Compound & Space group & Case & Functional & Remark & Result & observed \\
\hline
TiNbS$_{4}$ & P$\bar{6}$m2, hexagonal & - & PET-OMat-S (machine-learned potential) & doubtful: it includes the strain energy of another functional's geometry & formation energy per atom -1.1 eV per atom & - \\
IrCo & R$\bar{3}$m, rhombohedral & under biaxial strain of -1.6% in the (11$\bar{2}$0) plane & DFT-PBE & - & density of states N(E) averaged over approximately E$_{F}$ ± 0.4 eV 1.246 states/eV per atom; largest local spin magnetic moment μ$_{spin}$ 1.426 μ_B & - \\
HfGe2SiO8 & Pmmm & at 7.5 GPa & mBJ & - & hole conductivity effective mass (directional harmonic mean) 2.181 mₑ & - \\
rock-salt NaF & Fm-3m & -1% uniaxial strain along [110] & vdW-DF-cx & - & average volume per atom 13 Å3/atom & unstrained NaF (Fm-3m): volume = 12.49 Å³/atom (341 K, diffraction) \\
ordered CsBr$_{0.5}$I$_{0.5}$ & P4/mmm, tetragonal & under biaxial strain of -1% in the (001) plane & DFT (LDA) & - & average electronic part of the relative permittivity 3.207 & - \\
Ba$_{2}$ZrTiO$_{6}$ & P4/mmm, tetragonal & under biaxial strain of -1% in the (110) plane & rigid-ion Morse (force field) & - & average volume per atom 14 Å3/atom & - \\
h-scandium mononitride & - & -3% axial strain in the [0001] direction & AM05 & doubtful: it includes the strain energy of another functional's geometry & strain energy E$_{s}$ 16.21 meV per atom & - \\
titania & P3$_{2}$21, trigonal & - & DFT-r2SCAN & - & average volume per atom 20 Å3/atom & TiO2 (P42/mnm): volume = 10.39 Å³/atom (300 K, diffraction) \\